Simulation summary

compound, symmetry, case, theory, remark, result, lab value
PtAl4, #87, -, EAM (force field), without LO-TO splitting, maximum zone-center phonon frequency (no LO-TO splitting) 297 cm⁻¹, -
ordered In0.25Ga0.75P0.5As0.5, #25, under biaxial strain of -0.5% in the (001) plane, GLLB-SC, -, direction-averaged hole mass mh (harmonic mean) 0.169 mₑ, -
MgSiAs2O8, #38, under uniaxial strain of +1% in the [010] direction, mBJ, -, effective mass of electrons 0.51 mₑ, -
anatase TiO2, -, -, r2SCANh, -, calculated Eg 3.34 eV, band gap 3.4 eV
Mo3Ag, #10, -, RPBE, -, DOS near EF (about ±0.2 eV) 0.773 states/eV per atom, -
TiAlCo4, #216, -, MACE-MPA-0 (machine-learned potential), -, min. optical phonon freq. at Γ (imag. as negative) 46.80 cm⁻¹, -
Li2HfMoO6, C2, -, DFT (PBE), -, min. optical phonon freq. at Γ (imag. as negative) 76.39 cm⁻¹, -
ordered Na0.5K0.5HO, #6, -, PBE+D4, doubtful: it includes the strain energy of another functional's geometry, formation enthalpy -1.32 eV atom⁻¹, -
Si3C, #156, at 4.5 gigapascals, DFT (PBEsol), -, relative volume change -4.561 %, -
ordered Sn0.5Ge0.25Si0.25O2, #82, -, rigid-ion Morse (force field), without LO-TO splitting, maximum zone-center phonon frequency (no LO-TO splitting) 884 cm⁻¹, -
bcc Cu, -, -, PBE+D3, -, DOS near EF (about ±0.2 eV) 0.304 states/eV per atom; average band velocity magnitude at EF 10.88 10⁵ m/s; energy relative to fcc 48.88 meV per atom, -
ordered InSe0.75S0.25, #156, -, PBE+D3(BJ), -, K0 29 GPa, -